Computed values

Crystal	Space group	Case	Functional	Remark	Calculated band gap [eV]	measured
GaSn	I-4m2	(100) surface, 11.1 Å film	DFT (PBE)	-	0.00	-
α-quartz silica(0001) surface	-	7.3-Å-thick slab	HSE06@PBE	-	5.52	bulk SiO2 (hexagonal, P3121): band gap = 8.9 eV (direct)
Mg2 S1 Te1(010) surface	Cm	6.5-Å-thick slab	PW91	-	2.43	-
Al2 La1 Lu1 O6	R3	-	HSE06@PBE	doubtful	7.80	-
Ga3AsSb2	P3m1	(11-20) surface, 4.2 Å film	DFT (PBEsol)	-	1.08	-
Cu5 Ni2(100) surface	C2/m	7.9-Å-thick slab	DFT (PBE)	-	0.00	-
chalcopyrite-type zinc germanium phosphide(110) surface	-	5.8-Å-thick slab	DFT (PBEsol)	-	0.28	bulk ZnGeP2 (chalcopyrite, I-42d): band gap = 2.2 eV (0 K, direct)
O3 Pb1 Sn2	P2<sub>1</sub>/m	two-dimensional crystal, 2-layer	DFT-LDA	-	0.99	-
InGaS3	R3c	(11-20) surface, 12.7 Å film	HSE06@PBE	-	2.41	bulk InGaS3 (P61): band gap = 2.73 eV (imaging spectroscopic ellipsometry)
Ge1 O8 Sn1 Ti2	Pmmm	-	DFT (PBEsol)	-	1.37	-
NaCl-type potassium iodide(001) surface	-	18.0-Å-thick slab	DFT (PBEsol)	-	3.81	bulk KI (B1 (NaCl-type), Fm-3m): band gap = 6.2 eV
vanadium monoselenide (VSe)	P6<sub>3</sub>/mmc	(11-20) surface, 5.5-Å-thick slab	DFT (PBE)	not the ground state	0.00	-
tetragonal magnesium hydride(100) surface	-	9.0-Å-thick slab	r2SCAN+D3(BJ)	-	4.02	-
Al1 Ga2 P2 Sb1	-	(11-20) thin film, thickness: approx. 8 Å, indexing: ordered cell, substitution: Bi for outermost Sb	HSE06@PBE	-	1.41	-
silicon (Si)	C2/m	-	HSE06@PBE	-	0.76	Si (phase not stated): band gap = 1.1 eV (indirect, bulk)
Ga4TeS3	-	sheet	r2SCAN meta-GGA	-	1.94	-
As1 Ga1 In1 P1	R3m	-	r2SCAN meta-GGA	-	0.46	-
WSSe	P-3m1	sheet, 2 layers	PBE0@PBE	-	2.36	WSSe (P3m1): optical gap = 1.89 eV (film, 1 layer, 4 K, reflectance contrast and photoluminescence)
InB2P3	Imm2	(100) surface, 3.4 Å film	DFT-LDA	-	1.55	-
AuLiGa	F-43m	(110) surface, 6.4 Å film	DFT (PBEsol)	-	0.00	-
Ge1 Si3(11-20) surface	R3m	slab thickness 5.8 Å, H-passivated	HSE06@PBE	-	2.14	-
Al1 Bi2 Ga1	P3m1	-	r2SCAN meta-GGA	-	0.00	-
Ga2Al2NAs2P	Cm	-	PBE0@PBE	-	1.81	-
β-germanium nitride(0001) surface	P6<sub>3</sub>/m	4.7-Å-thick slab	PBE0@PBE	-	1.97	-